PBE run on monoclinic zirconia (space group P21/c, monoclinic), +3% (001) biaxial strain finished: lattice constant a = 5.348 Å, lattice constant b = 5.402 Å, lattice constant c = 5.272 Å, density = 5.476 g/cm³, mean distance to the nearest neighbour = 2.141 Å, shortest distance from Zr to its first shell of neighbours = 2.112 Å; vs expt.: ZrO2 (P21/c): a = 5.148, b = 5.203, c = 5.316 Å (on the paper's own axes); unstrained ZrO2 (α, P21/c): density 5.68 g/cm³
PBEsol run on Mg2SnSiN4 (space group I-4, tetragonal) finished: lattice constant a = 4.711 Å, lattice constant c = 8.798 Å, density = 4.277 g/cm³, mean distance to the nearest neighbour = 1.885 Å, shortest distance from Sn to its first shell of neighbours = 2.063 Å, longest distance from Sn to its first shell of neighbours = 2.063 Å
rev-vdW-DF2 run on GeBiSb3Te7 (space group P3m1, trigonal), -1.5% (11-20) biaxial strain finished: lattice constant a = 4.287 Å, lattice constant c = 23.40 Å, density = 6.788 g/cm³, mean distance to the nearest neighbour = 3.017 Å, shortest distance from Bi to its first shell of neighbours = 3.053 Å, longest distance from Bi to its first shell of neighbours = 3.257 Å
PBE run on Ni3Cu (space group I4/mmm, tetragonal) finished: lattice constant a = 3.548 Å, lattice constant c = 7.069 Å, density = 8.942 g/cm³, mean distance to the nearest neighbour = 2.504 Å, shortest distance from Ni to its first shell of neighbours = 2.504 Å, longest distance from Ni to its first shell of neighbours = 2.509 Å
PBEsol run on EuGe2-type calcium disilicide finished: lattice constant a = 3.880 Å, lattice constant c = 4.817 Å, density = 2.545 g/cm³, mean distance to the nearest neighbour = 2.591 Å; vs expt.: a = 3.85, c = 5.2 Å (diffraction); CaSi2 (C12, R-3m): density 2.5 g/cm³
PBEsol run on CuSnO2 (space group Imma), +1% biaxial strain in the (100) plane finished: lattice constant a = 5.308 Å, lattice constant b = 5.464 Å, lattice constant c = 9.364 Å, density = 5.240 g/cm³, mean distance to the nearest neighbour = 2.010 Å, shortest distance from O to its first shell of neighbours = 1.934 Å
PBEsol run on Mn2CoNiSb2 (space group R3m), at 12 GPa finished: lattice constant a = 3.976 Å, lattice constant c = 19.53 Å, density = 8.778 g/cm³, mean distance to the nearest neighbour = 2.426 Å, shortest distance from Sb to its first shell of neighbours = 2.423 Å, longest distance from Sb to its first shell of neighbours = 2.454 Å
PBE+U run on Na2CuVF6 (space group P21/c) finished: lattice constant a = 6.545 Å, lattice constant b = 6.578 Å, lattice constant c = 9.462 Å, β of the conventional cell = 131.1 °